According to QSGW with the vertex, CsTa₃O₆(SeO₃)₂ (P3̄m1, No. 164) (at the r2SCAN geometry) has a calculated lowest direct bandgap of 5.53 eV.
At the HSEsol level, Ba2HgS5 (Pnma) shows a calculated lowest direct bandgap of 2.67 eV.
According to PBE0, β-ferrous sulfate has a calculated lowest direct bandgap of 4.87 eV.
Experimentally, CuGaS2 (I-42d) has a band gap of 2.49 eV. According to HISS, chalcopyrite copper gallium sulfide (on the r2SCAN structure) has a calculated lowest direct bandgap of 2.73 eV.
According to BEEF-vdW, YCd4O(BO3)3 (Cm) has a calculated lowest direct bandgap of 2.16 eV.
Experiment gives In2HgTe4 (I-4) a band gap of 0.86 eV. According to HSEsol, defect chalcopyrite In$_{2}$HgTe$_{4}$ (I$\bar{4}$) has a calculated lowest direct bandgap of 1.28 eV.
According to G0W0 from r2SCAN, plus r2SCAN's shift by spin-orbit coupling, Ga$_{5}$Ba$_{4}$LiSe$_{12}$ (P$\bar{4}$2$_{1}$c) (on the r2SCAN+rVV10 structure) has a calculated lowest direct bandgap of 3.35 eV.
According to HSEsol, tantalum pentachloride (C2/m) has a calculated lowest direct bandgap of 4.09 eV.
According to LAK, GaMo4S8 (F-43m) has a calculated lowest direct bandgap of 0.66 eV.
At the r2SCAN0 level, Hg3AsS4Cl (P63mc) (on the r2SCAN structure) shows a calculated lowest direct bandgap of 3.60 eV.
At the DFT-r2SCAN level, α-Sr3(PO4)2 (R-3m) shows a calculated lowest direct bandgap of 6.60 eV.
In the lab, CaTaO2N (orthorhombic perovskite, Pnma) shows a band gap of 2.47 eV (powder, UV-vis diffuse reflectance). According to evGW0, calcium tantalum oxynitride (Pmc2$_{1}$) (on the r2SCAN structure) has a calculated lowest direct bandgap of 3.12 eV.
Measurements on Ca12Al14O33 (I-43d) find an optical gap of 5.0 eV (approximate value, undoped insulating). According to HSE06+D3, C12A7 (I$\bar{4}$) has a calculated lowest direct bandgap of 3.28 eV.
Experimentally, BaTiO3 (P4mm) has a smallest direct gap of 3.05 eV (298 K, optical absorption). According to B3LYP, tetragonal BaTiO3 (P4mm) has a calculated lowest direct bandgap of 4.29 eV.
At the r2SCAN+rVV10 level, NaInTe2 (I4/mcm) shows a calculated lowest direct bandgap of 1.11 eV.
Measurements on SnTl2S3 (C2/m) find a band gap of 1.44 eV (monoclinic). At the B3LYP level, SnTl$_{2}$S$_{3}$ (C2/m) shows a calculated lowest direct bandgap of 2.15 eV.